Boltzmann equation in r2SCAN gives orthorhombic HfO2 in No. 60 (temperature: 300) a Tr(κL)/3 at room temperature from DFT (r2SCAN) and the Boltzmann transport equation of 13.25 W m-1 K-1, a lattice thermal conductivity along the least conductive direction at room temperature (BTE, r2SCAN) of 9.67 W m-1 K-1, a ratio of maximum to minimum directional lattice thermal conductivity at room temperature from the Boltzmann transport equation with the r2SCAN functional of 1.57, a mean fractional phonon linewidth ⟨Γ/ω⟩ at room temperature from r²SCAN of 1.3 % and a wave-like tunneling fraction of the lattice thermal conductivity at room temperature calculated with r2SCAN of 2.43 %. In the lab, HfO2 (phase not stated) shows a thermal conductivity of 1.14 W/(m K) (298 to 698 K).
Boltzmann equation in r2SCAN predicts that Ag2ZnSnS4 in I-42m (temperature: 300) has a Tr(κL)/3 at room temperature from DFT (r2SCAN) and the Boltzmann transport equation of 1.32 W m-1 K-1, a lattice thermal conductivity along the least conductive direction at room temperature (BTE, r2SCAN) of 0.77 W m-1 K-1, a ratio of maximum to minimum directional lattice thermal conductivity at room temperature from the Boltzmann transport equation with the r2SCAN functional of 2.07, a mean phonon Γ/ω at room temperature (r2SCAN BTE) of 4.05 % and a coherence fraction κC/(κP + κC) at room temperature from r2SCAN BTE calculations of 9.52 %.
Boltzmann equation in r2SCAN gives tetragonal CuHg2InSe4 in No. 121 (temperature: 300) (remark: without scattering by electrons) a Tr(κL)/3 at room temperature from DFT (r2SCAN) and the Boltzmann transport equation of 1.22 W m-1 K-1, a lattice thermal conductivity along the least conductive direction at room temperature (BTE, r2SCAN) of 0.94 W m-1 K-1 and a ratio of maximum to minimum directional lattice thermal conductivity at room temperature from the Boltzmann transport equation with the r2SCAN functional of 1.46.
Boltzmann equation in r2SCAN predicts that tetragonal AgZnInTe3 in No. 122 (temperature: 300) has a Tr(κL)/3 at room temperature from DFT (r2SCAN) and the Boltzmann transport equation of 2.33 W m-1 K-1, a minimum over directions of the r2SCAN lattice thermal conductivity (LTC) at room temperature of 2.01 W m-1 K-1, a r2SCAN anisotropy ratio (max/min) of the lattice thermal conductivity κL at room temperature of 1.24, a mean fractional phonon linewidth ⟨Γ/ω⟩ at room temperature from r²SCAN of 2.6 % and a coherence fraction κC/(κP + κC) at room temperature from r2SCAN BTE calculations of 6.97 %.
Boltzmann equation in r2SCAN predicts that Cu2TcBr6 in P21/c (temperature: 300) (remark: without scattering by spins) has a Tr(κL)/3 at room temperature from DFT (r2SCAN) and the Boltzmann transport equation of 1.01 W m-1 K-1, a lattice thermal conductivity along the least conductive direction at room temperature (BTE, r2SCAN) of 0.85 W m-1 K-1 and a ratio of maximum to minimum directional lattice thermal conductivity at room temperature from the Boltzmann transport equation with the r2SCAN functional of 1.42.
Boltzmann equation in r2SCAN gives monoclinic La2MgGeO6 in No. 14 (temperature: 300) a Tr(κL)/3 at room temperature from DFT (r2SCAN) and the Boltzmann transport equation of 3.55 W m-1 K-1, a minimum over directions of the r2SCAN lattice thermal conductivity (LTC) at room temperature of 2.82 W m-1 K-1, a ratio of maximum to minimum directional lattice thermal conductivity at room temperature from the Boltzmann transport equation with the r2SCAN functional of 1.40, a mean phonon Γ/ω at room temperature (r2SCAN BTE) of 2.69 % and a coherence fraction κC/(κP + κC) at room temperature from r2SCAN BTE calculations of 13.63 %.
Boltzmann equation in r2SCAN gives alpha-cristobalite GeO2 in No. 92 (temperature: 300, grain: 1) a Tr(κL)/3 at room temperature from DFT (r2SCAN) and the Boltzmann transport equation of 6.59 W m-1 K-1, a lattice thermal conductivity along the least conductive direction at room temperature (BTE, r2SCAN) of 5.44 W m-1 K-1, a ratio of maximum to minimum directional lattice thermal conductivity at room temperature from the Boltzmann transport equation with the r2SCAN functional of 1.63, a mean phonon Γ/ω at room temperature (r2SCAN BTE) of 1.98 %, a coherence fraction κC/(κP + κC) at room temperature from r2SCAN BTE calculations of 5.70 % and an average lattice thermal conductivity at room temperature for a grain size of 1 nm (BTE, r2SCAN) of 1.09 W m-1 K-1. When GeO2 (P42/mnm) is measured, the thermal conductivity is 52.9 W/(m K) (film, 1100 nm, along c, 300 K, time-domain thermoreflectance).
Boltzmann equation in r2SCAN gives brownmillerite Sr2In2O5 in No. 46 a Tr(κL)/3 at room temperature from DFT (r2SCAN) and the Boltzmann transport equation of 2.50 W m-1 K-1, a lattice thermal conductivity along the least conductive direction at room temperature (BTE, r2SCAN) of 2.39 W m-1 K-1, a ratio of maximum to minimum directional lattice thermal conductivity at room temperature from the Boltzmann transport equation with the r2SCAN functional of 1.09, a mean phonon Γ/ω at room temperature (r2SCAN BTE) of 4.05 % and a coherence fraction κC/(κP + κC) at room temperature from r2SCAN BTE calculations of 18.55 %.
Boltzmann equation in r2SCAN gives tetragonal Ag2BeSnS4 in No. 82 (temperature: 300, grain: 20) a Tr(κL)/3 at room temperature from DFT (r2SCAN) and the Boltzmann transport equation of 0.96 W m-1 K-1, a lattice thermal conductivity along the least conductive direction at room temperature (BTE, r2SCAN) of 0.77 W m-1 K-1, a ratio of maximum to minimum directional lattice thermal conductivity at room temperature from the Boltzmann transport equation with the r2SCAN functional of 1.38, a mean phonon Γ/ω at room temperature (r2SCAN BTE) of 3.27 %, a coherence fraction κC/(κP + κC) at room temperature from r2SCAN BTE calculations of 11.35 % and an average lattice thermal conductivity at room temperature for a grain size of 20 nm (r2SCAN) of 0.555 W m-1 K-1.
Boltzmann equation in r2SCAN gives trigonal CdGaPS in No. 156 (temperature: 300) a Tr(κL)/3 at room temperature from DFT (r2SCAN) and the Boltzmann transport equation of 20.09 W m-1 K-1, a minimum over directions of the r2SCAN lattice thermal conductivity (LTC) at room temperature of 18.0 W m-1 K-1, a ratio of maximum to minimum directional lattice thermal conductivity at room temperature from the Boltzmann transport equation with the r2SCAN functional of 1.19, a mean phonon Γ/ω at room temperature (r2SCAN BTE) of 0.80 % and a coherence fraction κC/(κP + κC) at room temperature from r2SCAN BTE calculations of 0.00 %.
Boltzmann equation in r2SCAN gives monoclinic BaSrCeZrO6 in No. 4 (temperature: 300) a Tr(κL)/3 at room temperature from DFT (r2SCAN) and the Boltzmann transport equation of 2.00 W m-1 K-1, a lattice thermal conductivity along the least conductive direction at room temperature (BTE, r2SCAN) of 1.97 W m-1 K-1, a ratio of maximum to minimum directional lattice thermal conductivity at room temperature from the Boltzmann transport equation with the r2SCAN functional of 1.02, a mean fractional phonon linewidth ⟨Γ/ω⟩ at room temperature from r²SCAN of 4.5 % and a coherence fraction κC/(κP + κC) at room temperature from r2SCAN BTE calculations of 26.59 %.
Boltzmann equation in r2SCAN predicts that orthorhombic MgBe2Se3 in No. 36 (temperature: 300) has a Tr(κL)/3 at room temperature from DFT (r2SCAN) and the Boltzmann transport equation of 19.89 W m-1 K-1, a lattice thermal conductivity along the least conductive direction at room temperature (BTE, r2SCAN) of 18.39 W m-1 K-1, a ratio of maximum to minimum directional lattice thermal conductivity at room temperature from the Boltzmann transport equation with the r2SCAN functional of 1.14, a mean fractional phonon linewidth ⟨Γ/ω⟩ at room temperature from r²SCAN of 0.6 % and a wave-like tunneling fraction of the lattice thermal conductivity at room temperature calculated with r2SCAN of 0.64 %.